Compound; Space group; System; Functional; Remark; Result; measured
ordered PbZr₀.₅Ti₀.₅O₃; #225; -; MACE-MPA-0 (machine-learned potential); -; volume 13.6 Å³/atom; -
In3O4Br; P4/mmm; -; GGA-PBE; doubtful; density of states within about 0.2 eV of the Fermi level 0.025 states/eV per atom; -
Y2Ti2O3S3; P-4m2; -; GGA-PBEsol; -; volume 16.6 Å³/atom; -
SnGe2C; P3m1; -; rev-vdW-DF2; -; formation energy 0.46 eV/atom; -
Ag₃V₄CaO₁₂; #204; -; PBE+U; -; largest spin moment on one atom 0.750 μB; -
monoclinic zirconium dioxide; -; biaxially strained by -3% in the (001) plane; GGA-PBEsol; -; "lattice constant a 4.974 Å; lattice constant b 5.056 Å; lattice constant c 5.451 Å; density 6.039 g/cm³; mean distance to the nearest neighbour 2.039 Å; shortest distance from O to its first shell of neighbours 2.000 Å"; "ZrO2 (P21/c): a = 5.148, b = 5.203, c = 5.316 Å (on the paper's own axes); unstrained ZrO2 (monoclinic, P21/c): density = 5.7 g/cm³ (given as specific gravity)"
ordered In₀.₂₅Ga₀.₇₅Se₀.₅S₀.₅; #156; +3% (0001) biaxial strain, out-of-plane dimension fixed; LDA; -; electron effective mass 0.09 m_e; -
ordered Ge₀.₂₅Si₀.₇₅O₂; #150; P321 atomic arrangement with 50% mixed pairs; MACE-MPA-0 (machine-learned potential); -; energy relative to the P3 order -0.048 meV/atom; -
AuHg; P63/mmc; -; GGA-PBEsol; -; "density 14.82 g/cm³; mean distance to the nearest neighbour 2.784 Å; lattice constant a 4.355 Å; lattice constant c 5.423 Å; mean distance from the Hg site to its 6 nearest neighbours 2.857 Å"; -
HfSnSiO₆; #17; P2221 atomic arrangement with 100% mixed pairs; GGA-PBE; -; "density 3.807 g/cm³; mean distance to the nearest neighbour 1.769 Å; lattice constant a 5.961 Å; lattice constant b 6.359 Å; lattice constant c 9.696 Å"; -
ordered Ba₀.₅Sr₀.₅Hf₀.₅Ti₀.₅O₃; #216; -; SCAN; -; electron effective mass 0.67 m_e; -
Mg2SSe; P3m1; -; TASK; -; theoretical band gap 5.25 eV; -